According to Stillinger-Weber (force field), orthorhombic Cd₂Zn₆SeS₅Te₂ [Cmm2] has a volume of 23.6 Å³/atom.
At the DFT-PBEsol level, Ba2Zr6BCl17 [I4/m] shows a volume of 24.8 Å³/atom. In experiments on it, the volume is 25.01 Å³/atom (diffraction).
At the DFT-PBE level, orthorhombic InGa₃Sb₄ [Pmm2] shows a volume of 31.6 Å³/atom.
According to DFT-PBE, tetragonal SmAuSi [P4/nmm] has a volume of 22.3 Å³/atom.
According to MACE-MPA-0 (machine-learned potential), cubic YHF [F4̄3m] (at a pressure of 4 GPa) has a volume of 12.9 Å³/atom.
According to PBE+D3(BJ), Hf2TiS6 [C2/m] (+2% biaxial strain in the (001) plane) has a volume of 21.0 Å³/atom.
According to DFT-PBE, AlB2-type ZrB₂ has a volume of 10.3 Å³/atom. When ZrB2 (P6/mmm) is measured, the volume is 10.18 Å³/atom (diffraction).
At the vdW-DF-cx level, monoclinic TiSiO₄ [C2] (at a pressure of 4 GPa) shows a volume of 13.9 Å³/atom.